DFT results

Q: What does r²SCAN give for the (11-20) surface of Ca3S2Se (#187) (d_slab = 6.0 Å)?
A: The theoretical direct band gap is 2.295 eV.

Task: estimate the r²SCAN+D3(BJ) result for the (110) surface of MgAgAs-type LuAuSn (d_slab = 4.6 Å).
Answer: theoretical direct band gap 0.367 eV

Task: estimate the HSE06@PBE result for the (001) surface of Hf2S3O (#4) (d_slab = 19.7 Å).
Answer: theoretical direct band gap 2.700 eV

Q: What does GGA-PBEsol give for the (11-20) surface of A-lanthanum oxide (d_slab = 7.8 Å)?
A: The theoretical direct band gap is 2.889 eV.
When La2O3 (C-form, Ia-3) is measured, the optical gap is 5.6 eV (film, onset of strong absorption, UV absorption edge).

Task: estimate the PBE+D3(BJ) result for a nanosheet of beta-indium monoselenide (1 monolayer).
Answer: theoretical direct band gap 1.694 eV
Measurements on bulk InSe (P63/mmc) find a band gap of 1.34 eV (single crystal, 17 K, optical absorption edge).

Q: What does PBE+D3(BJ) give for the (100) surface of InAlN2 (#33) (d_slab = 5.8 Å)?
A: The theoretical direct band gap is 1.521 eV.
In the lab, Al0.5In0.5N (alloy, wurtzite, P63mc) shows an optical gap of 2.56 eV (film, sputtered on sapphire, degenerate n-type 10^20-10^21 cm-3, Burstein-Moss shifted).

Task: estimate the DFT-LDA result for the (100) surface of Cd3Hg2Se5 (#119) (d_slab = 6.5 Å).
Answer: theoretical direct band gap 1.197 eV

Task: estimate the HSE06+D3(BJ) result for cubic KBH4 (F-43m).
Answer: theoretical direct band gap 7.724 eV